According to PBE0, ordered PbHf₀.₅Ti₀.₅O₃ in P4/mmm, No. 123 (at 5 GPa) has a calculated band gap of 3.53 eV.
According to GW (G0W0@PBE), CaCd₂As₂ in P3̄m1, No. 164 (-1.5% biaxial strain in the (0001) plane) has a calculated band gap of 0.64 eV.
According to PBE0@PBE, Mg₂Cd₄S₃Te₃ in P3m1, No. 156 has a calculated band gap of 1.76 eV.
According to HSE, K₄GaTaCl₁₂ in R3̄m, No. 166 (on the lattice of K4InTaCl12) has a calculated band gap of 2.70 eV.
According to HSE, orthorhombic perovskite barium titanium oxide has a calculated band gap of 3.77 eV. When BaTiO3 (tetragonal, P4mm) is measured, the band gap is 3.2 eV (approximate).
According to GW (G0W0@PBE), InAu7O4 in C2/m has a calculated band gap of 0.83 eV.
At the HSE06@PBE level, boron nitride in F4̄3m, No. 216 shows a calculated band gap of 5.87 eV. In experiments on BN (F-43m), the band gap is 6.4 eV (zincblende, 300 K, indirect).
According to r²SCAN, aluminum orthophosphate in I4̄, No. 82 (+2% biaxial strain in the (001) plane) has a calculated band gap of 6.40 eV. When unstrained AlPO4 (phase not stated) is measured, the optical gap is 8.1 eV.
According to TPSS, thallium cadmium triiodide in Cmcm, No. 63 has a calculated band gap of 2.24 eV.
At the PW91 level, Sr₂CaGa₃Si₃H₃ in R3, No. 146 shows a calculated band gap of 0.32 eV.
According to PBE0, ordered PbZr₀.₅Ti₀.₅O₃ in P4/mmm, No. 123 has a calculated band gap of 3.58 eV.
At the GW (G0W0@PBE) level, marcasite-type RuAs2 in Pnnm (at 4 GPa) shows a calculated band gap of 0.81 eV. Measurements on RuAs2 (Pnnm) at ambient pressure find an optical gap of 0.8 eV (300 K, direct, approximate).
According to DFT-LDA, RuCoNiSi₆ in I4mm, No. 107 (at 4.5 GPa) has a calculated band gap of 0.00 eV.
According to GGA-PBEsol, ZrSn₃S₈ in R3̄m, No. 166 (+3.6% uniaxial strain along [0001], other dimensions held) has a calculated band gap of 0.48 eV.
At the HSE06@PBE level, OsSbS in P2₁/c, No. 14 (+4.5% uniaxial strain along [100], other dimensions held) shows a calculated band gap of 1.60 eV. Experimentally, unstrained OsSbS (P21/c) has a band gap of 1.2 eV (powder, 300 K, handbook value).
At the GW (G0W0@PBE) level, ordered Zr₀.₇₅Hf₀.₂₅O₂ in P4̄m2, No. 115 (+2.25% biaxial strain in the (001) plane, other dimensions held) shows a calculated band gap of 5.25 eV.